DFT results

We ran MACE-MPA-0 (machine-learned potential) on AlInGaSb3 in Pmn21 (2 + 2 superlattice) and found that its shear modulus (Hill average) is 22.09 GPa, its Young's modulus (Hill average) is 57.15 GPa, its Poisson's ratio (Hill average) is 0.294, its Vickers hardness (empirical estimate) is 3.335 GPa, its longitudinal speed of sound in a polycrystal is 3.879 km/s and its transverse speed of sound in a polycrystal is 2.096 km/s.

We ran PET-OMAD-S (machine-learned potential) on Li4Hf2TaV in Pmm2 (1 + 1 superlattice) and found that its shear modulus (Hill average) is 23.75 GPa and its Young's modulus (Hill average) is 63.20 GPa.

When Mg3Zn3SSe5 in Cm, monoclinic (1 + 1 superlattice) is calculated with PET-MAD-S 1.6 (machine-learned potential), the shear modulus (Hill average) is 22.18 GPa, the Young's modulus (Hill average) is 58.55 GPa, the highest zone-centre vibration of the computed cell is 333.4 cm⁻¹, the Poisson's ratio (Hill average) is 0.320, the longitudinal speed of sound in a polycrystal is 4.563 km/s and the transverse speed of sound in a polycrystal is 2.348 km/s.

We ran WC on zinc blende aluminum phosphide and found that its shear modulus (Hill average) is 45.50 GPa, its Young's modulus (Hill average) is 115.7 GPa, its elastic constant C11 is 125.2 GPa, its elastic constant C12 is 63.59 GPa, its elastic constant C44 is 59.07 GPa and its Poisson's ratio (Hill average) is 0.271.

We ran PET-OMat-S (machine-learned potential) on SnMoNi6 in P2_1/m, monoclinic (2 + 2 superlattice) and found that its shear modulus (Hill average) is 70.82 GPa, its Young's modulus (Hill average) is 188.9 GPa, its Poisson's ratio (Hill average) is 0.334, its longitudinal speed of sound in a polycrystal is 5.461 km/s, its transverse speed of sound in a polycrystal is 2.727 km/s and its elastic Debye temperature is 394.0 K.

We ran MACE-MPA-0 (machine-learned potential) on YGaSc4N6 in P2/c, monoclinic (2 + 2 superlattice) and found that its shear modulus (Hill average) is 110.1 GPa, its Young's modulus (Hill average) is 272.9 GPa, its Poisson's ratio (Hill average) is 0.240, its longitudinal speed of sound in a polycrystal is 8.063 km/s, its transverse speed of sound in a polycrystal is 4.718 km/s and its elastic Debye temperature is 683.7 K.

When SiGeTeS3 in P2, monoclinic (2 + 2 superlattice) is calculated with PET-MAD-S 1.6+D3(BJ) (machine-learned potential), the shear modulus (Hill average) is 16.10 GPa, the Young's modulus (Hill average) is 40.20 GPa, the Poisson's ratio (Hill average) is 0.248, the longitudinal speed of sound in a polycrystal is 3.691 km/s, the transverse speed of sound in a polycrystal is 2.136 km/s and the elastic Debye temperature is 240.0 K.

We ran DFT (PBEsol) on Mg2ZnCdO4 in P-4m2, tetragonal (1 + 1 superlattice) and found that its shear modulus (Hill average) is 34.15 GPa, its Young's modulus (Hill average) is 93.74 GPa, its elastic constant C11 is 189.8 GPa, its elastic constant C12 is 68.88 GPa, its elastic constant C13 is 111.7 GPa and its elastic constant C33 is 139.1 GPa.

When aluminum arsenide is calculated with r2SCAN meta-GGA, the shear modulus (Hill average) is 45.26 GPa, the Young's modulus (Hill average) is 113.4 GPa, the elastic constant C11 is 117.6 GPa, the elastic constant C12 is 55.97 GPa and the elastic constant C44 is 58.55 GPa. In the lab, it shows a shear modulus of 44 GPa, a Young's modulus of 116 GPa, a C11 of 119.3 GPa (zinc blende, 300 K), a C12 of 57.5 GPa (zincblende) and a C44 of 59.5 GPa (zinc blende, 300 K).

When AlInGaP3 in Pm, monoclinic (1 + 1 superlattice) is calculated with MACE-MPA-0 (machine-learned potential), the shear modulus (Hill average) is 39.96 GPa and the Young's modulus (Hill average) is 103.3 GPa.

We ran PET-MAD-S 1.6 (machine-learned potential) on Mo6AlIr in Pm-3, cubic (1 + 1 superlattice) and found that its shear modulus (Hill average) is 116.7 GPa, its Young's modulus (Hill average) is 292.7 GPa, its highest zone-centre vibration of the computed cell is 320.3 cm⁻¹, its Poisson's ratio (Hill average) is 0.254, its longitudinal speed of sound in a polycrystal is 5.714 km/s and its transverse speed of sound in a polycrystal is 3.280 km/s.

We ran MACE-MPA-0 (machine-learned potential) on Pt2NiPdGe2Si2 in Pm (1 + 1 superlattice) and found that its shear modulus (Hill average) is 54.81 GPa, its Young's modulus (Hill average) is 146.8 GPa and its highest zone-centre vibration of the computed cell is 335.4 cm⁻¹.

When fluorite-type strontium chloride in Fm-3m, cubic is calculated with DFT (PBE), the shear modulus (Hill average) is 13.39 GPa, the Young's modulus (Hill average) is 35.57 GPa, the elastic constant C11 is 67.77 GPa, the elastic constant C12 is 17.96 GPa, the elastic constant C44 is 8.60 GPa and the Poisson's ratio (Hill average) is 0.329. In the lab, it shows a shear modulus of 14.41 GPa (fluorite, 298 K, Hill average of single-crystal constants, Brillouin scattering elastic constants), a C11 of 70.2 GPa (195 K, ultrasonic pulse echo), a C12 of 17.3 GPa (195 K, ultrasonic pulse echo), a C44 of 9.72 GPa (195 K, ultrasonic pulse echo) and a Poisson's ratio of 0.292.

When TaNbSi2C4 in P3m1, trigonal (1 + 1 superlattice) is calculated with PET-OMAD-S (machine-learned potential), the shear modulus (Hill average) is 81.28 GPa, the Young's modulus (Hill average) is 214.4 GPa and the highest zone-centre vibration of the computed cell is 735.0 cm⁻¹.

We ran SevenNet-0 (machine-learned potential) on NiAgCu2 in P4/mmm, tetragonal and found that its shear modulus (Hill average) is 33.53 GPa, its Young's modulus (Hill average) is 92.95 GPa, its elastic constant C11 is 176.7 GPa, its elastic constant C12 is 122.0 GPa, its elastic constant C13 is 122.0 GPa and its elastic constant C33 is 147.8 GPa.

We ran PET-OMat-S (machine-learned potential) on TiAlW4 in Cmmm, orthorhombic (1 + 1 superlattice) and found that its shear modulus (Hill average) is 81.27 GPa and its Young's modulus (Hill average) is 216.6 GPa.